DFT results

According to r2SCAN+U+rVV10, CrInO₃ in R3c, no. 161 has a computed minimum direct band gap of 2.56 eV.
At the an independent-particle absorption spectrum (r2SCAN, shifted to HSE06's gap) level, Ge₂LiLuO₆ in P3̄1c, no. 163 (gap: HSE06, wavelength: 589, thickness: 500) shows an Abbe value of 58.6.
At the DFT-r2SCAN level, Cs₂F₆RbY in C2/c, no. 15 shows an atomic volume of 24.2 Å³ per atom. In the lab, Cs2F6RbY (Fm-3m) shows a volume of 22.29 Å³/atom (diffraction).
According to DFT-r2SCAN, Mn6PtInN2 in Fm-3m has a magnetic moment of 2.15 μ_B/atom.
At the HSEsol level, Ca2YInS4 in C2/m shows an atomic volume of 23.3 Å³ per atom.
At the DFT-r2SCAN level, ZrFe4Si2 in Cmmm shows an atomic volume of 13.6 Å³ per atom.
At the DFT-r2SCAN level, Mo₂N₃V in P3m1, no. 156 shows a magnetic moment of 0.00 μ_B/atom.
At the DFT-HSE06 level, Na2PtS2 in Cmc21 shows an E_f of -1.01 eV per atom.
At the r2SCAN+rVV10 level, ZnCr2O2Cl4 in Cm (remark: the magnetic order is undecided) shows a magnetic moment of 0.67 μ_B/atom.
According to DFT-HSE06, RbK2VO4 in Ccc2 has a computed minimum direct band gap of 5.55 eV.
According to DFT-r2SCAN, Li4GdHg4 in I4/mmm has an E_f of -0.38 eV per atom.
At the DFT-HSE06 level, K₂Ni₃Se₄ in Fddd, no. 70 shows a computed minimum direct band gap of 1.85 eV.
At the DFT-r2SCAN level, Fe₄Si₂Y in Pnnm, no. 58 shows a shear elastic modulus of 76.6 GPa and a Young's modulus E of 194 GPa.
At the r2SCAN+D4 level, P3NF6 in P63/m shows an atomic volume of 15.9 Å³ per atom.
At the r2SCANh level, Cd₂H₆Ru in Fm3̄m, no. 225 shows a computed band gap of 3.93 eV.
At the r2SCAN+rVV10 level, Rh₂Se₃ in Pbcn, no. 60 (spin polarization neglected) shows an atomic volume of 18.1 Å³ per atom.
According to DFT-PBE, Ba₂HgSn in Fm3̄m, no. 225 has a magnetic moment of 0.00 μ_B/atom.
According to DFT-r2SCAN, BaSb₂Sr₂ in P3̄m1, no. 164 has a computed band gap of 1.50 eV.
According to G0W0 with spin-orbit coupling, Hf₂LuNaO₆ in Pmc2₁, no. 26 has a computed band gap of 7.12 eV.
At the r2SCAN+rVV10 level, In₂Se₃ in R3m, no. 160 shows a magnetic moment of 0.00 μ_B/atom.
At the DFT-r2SCAN level, BaLaMgTaO6 in I-4 shows an E_f of -3.37 eV per atom.
At the r2SCAN+rVV10 level, Cs₂CuO₃ in Cmcm, no. 63 shows an atomic volume of 21.5 Å³ per atom.
At the r2SCAN0 level, KLaF4 in Pnma shows a computed minimum direct band gap of 10.71 eV, a theoretical density of 4.50 g/cm^3 and an energy relative to competing phases of -40 meV atom⁻¹.
At the DFT-r2SCAN level, Co3H in P6322 shows a theoretical density of 8.74 g/cm^3, an energy relative to competing phases of 58 meV atom⁻¹, a crystal binding energy relative to isolated atoms of 4.07 eV per atom and a total density of states (TDOS) at EF of 0.56 per eV per atom.
At the r2SCAN+U level, Mn7O8 in C2/m (remark: the magnetic order is undecided) shows a magnetic moment of 0.39 μ_B/atom.
At the r2SCAN+rVV10 level, CNRb in Imm2, no. 44 shows a theoretical density of 2.42 g/cm^3, an energy relative to competing phases of 133 meV atom⁻¹ and a crystal binding energy relative to isolated atoms of 4.82 eV per atom. As measured, CNRb (cubic, Fm-3m) has a density of 2.32 g/cm³.
At the DFT-PBE level, Ho5CdIO12 in P1 (remark: 4f moments left out) shows a magnetic moment of 0.00 μ_B/atom.
According to PBE0, ClFYb in P4/nmm, no. 129 has a computed minimum direct band gap of 4.03 eV, a computed band-gap energy (incl. SOC) of 3.38 eV, a theoretical density of 7.01 g/cm^3 and an energy relative to competing phases of -29 meV atom⁻¹.
According to DFT-PBE, BaRu₂Sb₂ in I4/mmm, no. 139 has an E_f of -0.42 eV per atom.
At the optB86b-vdW level, I₂SiTm₂ in R3̄m, no. 166 shows a theoretical density of 6.69 g/cm^3, an energy relative to competing phases of -33 meV atom⁻¹ and a total density of states (TDOS) at EF of 0.11 per eV per atom.
At the r2SCAN+rVV10 level, AlEuInS₄ in Ama2, no. 40 (remark: the magnetic order is undecided) shows a magnetic moment of 1.00 μ_B/atom.
At the DFT-r2SCAN level, Li₄PtSn₃ in R3̄m, no. 166 shows a computed band gap of 0.00 eV.